Q: What does DFT (PBEsol) give for Cd₃HgSb₄As₄ [R3m, rhombohedral]?
A: The lowest optical phonon at the zone centre (negative if imaginary) is 30.18 cm⁻¹.

Task: estimate the DFT (PBEsol) result for CdMg₂S₃ [Cc, monoclinic].
Answer: energy of formation -1.16 eV per atom

Q: What does TM give for YCuAu2 [P4/mmm]?
A: The energy of formation is -0.30 eV per atom.

Task: estimate the DFT (r2SCAN) result for HfSSe [Pnma] (remark: doubtful: two programs disagree under PBEsol).
Answer: mean distance to the nearest neighbour 2.624 Å

Q: What does DFT (LDA) give for Mg2ZnC3N6 [C2/m]?
A: The mean electronic relative permittivity is 3.841 and the long-wavelength refractive index (mean over directions) is 1.960.

Q: What does PBEsol+D3(BJ) give for K₃Lu₃Se₂S₄ [C2/m, monoclinic] (remark: doubtful)?
A: The mean electron mass is 0.56 electron masses.

Q: What does DFT (r2SCAN) give for Ga₄P₃As [P-43m, cubic]?
A: The volume is 20.8 Å³ per atom.

Q: What does evGW@r2SCAN give for CsKRb₂Mg₄P₄ [I4mm, tetragonal]?
A: The calculated band gap is 2.92 eV.

Task: estimate the DFT (r2SCAN) result for TaB [Cmcm].
Answer: volume 11.2 Å³ per atom
Measurements on it find a volume of 11.21 Å³/atom (diffraction).

Q: What does r2SCAN+rVV10 give for 1T-PdSe2 [P-3m1]?
A: The volume is 19.8 Å³ per atom.
As measured, PdSe2 (Pbca) has a volume of 21.20 Å³/atom (diffraction).

Q: What does DFT (PBEsol) give for Ga₂AlN₂P [Imm2, orthorhombic] (under biaxial strain of +2.4% in the (001) plane, other dimensions fixed)?
A: The energy relative to the unstrained cell is 13.70 meV/atom and the mean in-plane stress, positive in tension is 6.797 GPa.

Q: What does DFT (r2SCAN) give for YSc₂AlN₄ [R-3m, rhombohedral] (-0.8% biaxial strain parallel to (10-10))?
A: The lowest optical phonon at the zone centre (negative if imaginary) is 138.0 cm⁻¹.